Computed values

With r2SCAN, we obtain for Pb2SSe in P4/nmm a volume of 28.1 Å³ per atom.

Calculations on NaMo6Se8 in R-3 with PBEsol yield a density of states within about 0.4 eV of the Fermi level of 0.551 states/eV per atom.

Calculations on a neutral Li vacancy (6-fold site) in Li2CuRhO4 in P2/m (32-atom cell, from the pure elements) with PBEsol (remark: doubtful) yield a formation energy of 3.24 eV.

Calculations on Bi2Pd in Fm-3m with PBEsol yield a volume of 25.6 Å³ per atom. Measurements on Bi2Pd (I4/mmm) find a volume of 24.46 Å³/atom (diffraction).

Calculations on Ga incorporated on the Ni sublattice (11-fold site) in GeNi2 in P6_3/mmc (1-in-24 replacement) with HSE06 yield a substitution energy of 1.22 eV.

With PET-OMat-S+D3(BJ) (machine-learned potential), we obtain for a neutral vacant P site in Al4GaP2Sb3 in Imm2 (supercell size: 30 atoms, reference: pure elements) a formation energy of 3.11 eV.

Calculations on a neutral Al vacancy (14-fold site) in Ru2IrNiAl4 in R-3m (32-atom cell, from the pure elements) with r2SCAN yield a formation energy of 4.03 eV.

Calculations on CaCl6RbV in P312 with PBEsol yield a volume of 30.2 Å³ per atom.

Calculations on a neutral Nb vacancy in Ta2NbVN4 in Pmm2 (32-atom cell, from the pure elements) with PBEsol yield a formation energy of 4.35 eV.

Calculations on the (100) surface of Li2PtF6 in P42/mnm (4.6 Å film) with mTASK yield an ionization energy of 8.44 eV.

With r2SCAN, we obtain for Mo incorporated on the Fe sublattice in FeNi2Pt in I-4m2 (12.5% Mo doping) a density of states within about 0.4 eV of the Fermi level of 0.759 states/eV per atom, a spin polarisation near the Fermi level of -57.01 %, a net spin moment of the cell of 35.59 μB and a largest spin moment on one atom of 3.359 μB.

With r2SCAN, we obtain for a neutral C-on-Si antisite (site 4 of 4) in TiSi4C5 in Cm (30-atom cell, from the pure elements) a formation energy of 4.13 eV.

With r2SCAN, we obtain for Ag3AlGa2S6 in P31m a bulk modulus of 80 GPa.

With GAM, we obtain for a (110)-cut slab of AgAuSc (slab thickness of about 7 Å) a calculated band gap of 0.00 eV.

Calculations on a neutral vacant Si site (7-fold site) in Co3Si2Zr in C2/m (supercell size: 36 atoms, reference: pure elements) with PBEsol yield a formation energy of 3.57 eV.

With WC, we obtain for ordered Mn2Ga0.5Al2.5(100) surface in C2/m (thickness t = 11.8 Å) a work function of 4.32 eV.

With DSH, we obtain for neutral He at an interstitial site in HKO in P2_1/c (24-atom supercell) a calculated widest gap near the Fermi level of 8.489 eV and a calculated gap between filled and empty levels of 8.489 eV.

With LDA, we obtain for a neutral vacant Co site in Co2P2Y in P-3m1 (30-atom supercell) a density of states within about 0.4 eV of the Fermi level of 0.688 states/eV per atom.

With PBEsol, we obtain for ordered AlP0.4As0.6(100) surface in C2 (thickness t = 13.3 Å) a calculated smallest direct gap of 0.558 eV.

Calculations on neutral Zn on the Mg site in CuLaMgZn in F-43m (supercell size: 32 atoms, reference: pure elements) with LDA (remark: doubtful: it includes the strain energy of another functional's geometry) yield a formation energy of 0.52 eV.

Calculations on C7Nb3Ta4 in R-3m with PBEsol yield a density of states within about 0.4 eV of the Fermi level of 0.335 states/eV per atom.

With BLYP, we obtain for a (010)-cut slab of CrRh2 (thickness ≈ 14 Å, indexed as {10-10} in the underlying hexagonal cell, Ni substituted for the outermost Rh) (remark: doubtful) a work function of 4.30 eV.

Calculations on Hf incorporated on the Nb sublattice in AuNb6Rh in Pm-3 (1-in-24 replacement) with PBEsol yield a density of states within about 0.4 eV of the Fermi level of 0.983 states/eV per atom.

With r2SCAN+SOC, we obtain for Ag incorporated on the Pt sublattice (9-fold site) in HfNiPt2Si4 in Pm (1-in-8 replacement) a density of states within about 0.4 eV of the Fermi level of 0.344 states/eV per atom.

With N12, we obtain for the (010) surface of CsRbPb2Bi2 in Imm2 (14.0 Å film) (remark: doubtful: it includes the strain energy of another functional's geometry) a surface energy of 0.12 J/m².

Calculations on La3NiPt2Sn3 in P-62m with r2SCAN yield a volume of 23.4 Å³ per atom.

Calculations on AuNiSbSn in P3m1 with optB86b-vdW yield a density of states within about 0.2 eV of the Fermi level of 0.438 states/eV per atom and a mean Fermi velocity of 7.227 10⁵ m/s.

With r2SCAN, we obtain for La2PdRu in Fm-3m a lattice constant a of 7.210 Å.

With r2SCAN+rVV10, we obtain for a sheet of TiMnSe4 in C2/m (2 layers) a cleavage energy of 0.34 J/m².

With optB88-vdW, we obtain for Nb substituting for V (site 2 of 8) in V2IrCoGe2 in Pm (1 in 16) (remark: doubtful: it includes the strain energy of another functional's geometry) a substitution energy of -0.21 eV.

With HISS, we obtain for vanadium incorporated on the Nb sublattice in layered LiNbO2 (1-in-8 replacement) a calculated widest gap near the Fermi level of 2.078 eV and a calculated gap between filled and empty levels of 2.078 eV.

Calculations on C incorporated on the B sublattice in BCo6Ta2 in Fm-3m (1-in-4 replacement) with HSE06 yield a net spin moment of the cell of 13.22 μB and a largest spin moment on one atom of 1.038 μB.